{"formula": "TaMo3N4", "case": "(10-10) film, about 7 Å thick", "xc": "DFT (LDA)", "vacuum work function [eV]": 4.86}
{"formula": "Sb4SSe2Te3", "sg": "Cm", "case": "two-dimensional (2D) nanosheet, thickness of 3 layers", "xc": "PET-OMat-S+D3(BJ) (machine-learned potential)", "cleavage energy E_cl [J/m²]": 0.43}
{"formula": "FeNi", "sg": "C2/m", "xc": "DFT-PBEsol", "unit cell dimension a [Å]": 9.193, "unit cell dimension b [Å]": 2.466, "unit-cell parameter c [Å]": 4.312, "crystal density [g/cm3]": 8.807, "mean nearest-neighbour distance [Å]": 2.463, "lattice angle β of the conventional cell [deg]": 117.9, "experimental value": "FeNi (tetrataenite, P4/mmm): density = 8.28 g/cm³"}
{"formula": "Ru2GeSi", "sg": "P4/mmm", "case": "(110) surface, thickness t = 8.3 Å", "xc": "DFT-PBEsol", "calculated band gap E_g [eV]": 0.00, "experimental value": "bulk RuSi0.5Ge0.5 (alloy, P213): band gap = 0.2 eV (electrical transport)"}
{"formula": "alpha-platinum dioxide", "sg": "P-3m1", "case": "two-dimensional (2D) nanosheet, thickness of 3 layers", "xc": "HSE06@PBE", "conduction band minimum below the vacuum level [eV]": 5.08}
{"formula": "FeVB2", "sg": "Amm2", "case": "Al-for-Fe substitution, 1 in every 7 substituted", "xc": "DFT-PBE", "energy of substitution [eV]": 0.81}
{"formula": "cubic vanadium carbide", "case": "(001) surface, thickness t = 10.4 Å", "xc": "DFT-PBE", "mean density of states in a window of roughly ±0.2 eV centred on E_F [states/eV per atom]": 0.588}
{"formula": "Pt2Ti2SiGe", "sg": "P-4m2", "case": "Ir-for-Pt substitution, 1 in every 8 substituted", "xc": "DFT-PBE", "remark": "doubtful: it includes the strain energy of another functional's geometry", "energy of substitution [eV]": 0.70}
{"formula": "PbSr", "sg": "Cmcm", "case": "(010) surface, thickness t = 6.1 Å", "xc": "DFT-PBE", "vacuum work function [eV]": 2.26}
{"formula": "MgO", "case": "(001) film, about 8 Å thick, with Cd for the outermost Mg", "xc": "HSE06@PBE", "calculated lowest direct bandgap [eV]": 3.130}
{"formula": "TaHfN2", "sg": "P-6m2", "case": "(11-20) surface, thickness t = 4.6 Å", "xc": "PET-OMat-S (machine-learned potential)", "surface formation energy [J/m²]": 2.12}
{"formula": "hcp magnesium", "sg": "P6_3/mmc", "xc": "DFT (LDA)", "mean density of states in a window of roughly ±0.4 eV centred on E_F [states/eV per atom]": 0.385}
{"formula": "dhcp Al", "sg": "P63/mmc", "case": "(10-10) surface, 9.9 Å film", "xc": "DFT (r2SCAN)", "remark": "doubtful", "mean density of states in a window of roughly ±0.2 eV centred on E_F [states/eV per atom]": 0.491}
{"formula": "InAlGaP2As", "sg": "Cm", "xc": "DFT (r2SCAN)", "unit cell dimension a [Å]": 17.52, "unit cell dimension b [Å]": 4.008, "unit-cell parameter c [Å]": 8.030}
{"formula": "thenardite (sodium sulfate)", "xc": "DFT (LDA)", "unit cell dimension a [Å]": 5.768, "unit cell dimension b [Å]": 9.563, "unit-cell parameter c [Å]": 12.10, "experimental value": "a = 5.86 Å (oF56, on the paper's own axes)"}
{"formula": "L12 SnPd3", "case": "(111) surface, thickness t = 6.9 Å", "xc": "DFT (r2SCAN)", "mean nearest-neighbour distance [Å]": 2.795, "film thickness (nucleus to nucleus) [Å]": 4.620, "minimum atomic pair distance r_min [Å]": 2.787}
{"formula": "NbTaLi2O6", "sg": "R3", "case": "Pd-for-Li substitution (site 2 of 2), 1 in every 8 substituted", "xc": "DFT-PBEsol", "total spin moment per cell [μ_B]": 1, "maximum site-projected spin moment [μ_B]": 0.654}
{"formula": "MoW3Se4Te4", "sg": "Pm", "case": "As-for-Te substitution (site 3 of 4), 1 in every 8 substituted", "xc": "PET-OMAD-S (machine-learned potential)", "remark": "doubtful: it includes the strain energy of another functional's geometry", "energy of substitution [eV]": 0.66}
{"formula": "nickel (Ni)", "xc": "MACE-MPA-0 (machine-learned potential)", "volume [Å³/atom]": 10.9, "experimental value": "volume = 10.94 Å³/atom (diffraction)"}
{"formula": "Ca2SrAsBr3", "sg": "P4/mmm", "xc": "PET-OMat-S (machine-learned potential)", "volume [Å³/atom]": 32.2}
{"formula": "TiAgGe", "sg": "P-62m", "case": "(10-10) surface, thickness t = 11.7 Å", "xc": "PET-OMat-S (machine-learned potential)", "surface formation energy [J/m²]": 1.25}
{"formula": "potassium tetrafluoroaluminate (KAlF4)", "sg": "I-4m2", "case": "Pb-for-K substitution, 1 in every 8 substituted", "xc": "DFT-PBE", "energy of substitution [eV]": 4.50}
{"formula": "AuCd-type IrMo", "case": "(110) surface, thickness t = 10.6 Å", "xc": "DFT-PBE", "surface formation energy [J/m²]": 3.03}
{"formula": "TiMoSe2Te2", "sg": "P3m1", "case": "neutral Se-on-Mo antisite, 24-atom cell, from the pure elements", "xc": "r²SCAN+rVV10", "remark": "doubtful: it includes the strain energy of another functional's geometry", "formation energy [eV]": 4.37}